Simulation summary

Hg2SeTe (space group P3m1), on the lattice of Cd2SeTe
functional: HISS+SOC
remark: doubtful: the k-points may have missed a band edge, or a crossing of bands
calculated band gap: 0.34 eV

Ag3SnF7 (space group Cm), at 2 GPa
functional: DFT (PBEsol)
lattice constant b: 7.278 Å
lattice constant c: 6.102 Å
density: 6.420 g/cm³
mean distance to the nearest neighbour: 2.122 Å
longest distance from Ag to its first shell of neighbours: 2.687 Å
change in volume: -4.730 %

rhombohedral VNbC (space group #160)
functional: SCAN
density of states within about 0.2 eV of the Fermi level: 0.812 states/eV per atom
mean Fermi velocity: 2.677 10⁵ m/s

B2ClBr5 (space group Pm)
functional: PET-MAD-S 1.6+D3(BJ) (machine-learned potential)
formation energy: -0.85 eV per atom

Ni3Pd (space group Pm-3m), on the lattice of Ni3Fe
functional: HISS
magnetic moment: 0.71 μB per atom
lab value: unstrained Ni0.75Pd0.25 (alloy, Fm-3m): saturation moment per atom = 0.59 μB

rhombohedral CsSbCl₆ (space group #148), -2.4% (0001) biaxial strain
functional: WC
volume: 29.3 Å³ per atom

LiSc2In (space group Cmcm)
functional: r2SCAN+rVV10+SOC
formation energy: -0.31 eV per atom

cubic MgV₃N (space group #221)
functional: PBEsol+DMFT
largest lasting moment of a d shell in the paramagnet: 0.574 μB
largest instantaneous moment of a d shell: 2.007 μB
mass enhancement of the quasiparticles: 1.585